r2SCAN+rVV10 gives monoclinic trisodium antimonate [P2/c, no. 13] a V/N of 12.0 Å^3/atom. Experimentally, it has a volume of 12.21 Å³/atom (diffraction).